{"formula": "ScBiSb2Se2Te4", "case": "sheet", "xc": "HSE06 hybrid DFT", "calculated band gap [eV]": 1.34}
{"formula": "K5Ba2Sb3", "sg": "I4/mmm", "case": "(100) surface, 5.8 Å film", "xc": "r²SCAN+D3(BJ)-ATM", "calculated band gap [eV]": 0.89}
{"formula": "InGa2Al3PN5", "sg": "#8", "xc": "SCAN", "calculated band gap [eV]": 0.00}
{"formula": "rock-salt LiCl", "sg": "Fm-3m", "xc": "WC", "calculated band gap [eV]": 6.34, "experiment": "band gap 9.5 eV (approximate, exciton absorption not clearly separated, optical absorption)"}
{"formula": "titanium hydride", "case": "(110) film, about 8 Å thick", "xc": "WC", "calculated band gap [eV]": 0.00}
{"formula": "ordered Nb3Al0.5Ga0.5", "sg": "#200", "xc": "MS2", "calculated band gap [eV]": 0.00}
{"formula": "hafnium silicate", "sg": "#141", "case": "(110) face, 9.4 Å film", "xc": "HSE06@PBE", "calculated band gap [eV]": 6.20, "experiment": "bulk HfSiO4 (amorphous): band gap 6.0 eV"}
{"formula": "SnGeSeTe", "sg": "#160", "case": "(11-20) face, 4.2 Å film", "xc": "HSE06@PBE", "calculated band gap [eV]": 1.23}
{"formula": "rock salt tin telluride", "xc": "HSE06 hybrid DFT", "calculated band gap [eV]": 0.36, "experiment": "band gap 0.18 eV (rock salt)"}
{"formula": "orthorhombic CaCl2", "sg": "Pnnm", "case": "(010) surface, 16.0 Å film", "xc": "HSE06@PBE", "calculated band gap [eV]": 6.85, "experiment": "bulk CaCl2 (Pnnm): band gap 10.5 eV (single crystal, XPS and quantum yield)"}
{"formula": "PtPdGeSi", "sg": "#31", "case": "(100) face, 5.4 Å film", "xc": "r2SCAN meta-GGA", "calculated band gap [eV]": 0.00}
{"formula": "yttrium dodecaboride", "sg": "#225", "case": "(001) face, 11.2 Å film", "xc": "DFT-LDA", "calculated band gap [eV]": 0.00, "experiment": "bulk YB12 (Fm-3m): band gap 0 eV (a metal, no gap)"}
{"formula": "trirutile-type magnesium tantalate", "case": "(001) face, 18.4 Å film", "xc": "MS2", "calculated band gap [eV]": 2.87, "experiment": "MgTa2O6 (P42/mnm): optical gap 4.28 eV (at an unstated temperature, from the absorption edge in transmission, on a single crystal)"}
{"formula": "PbGe4C5", "sg": "#160", "xc": "HSE06 hybrid DFT", "calculated band gap [eV]": 1.44}
{"formula": "InTe", "sg": "R3m", "case": "sheet, 2 layers", "xc": "vdW-DF-cx", "calculated band gap [eV]": 0.92, "experiment": "InTe (P63/mmc): band gap 2.1 eV (film, 1 layer, scanning tunnelling spectroscopy)"}
{"formula": "TiS2", "case": "sheet", "xc": "HSE06 hybrid DFT", "calculated band gap [eV]": 1.68}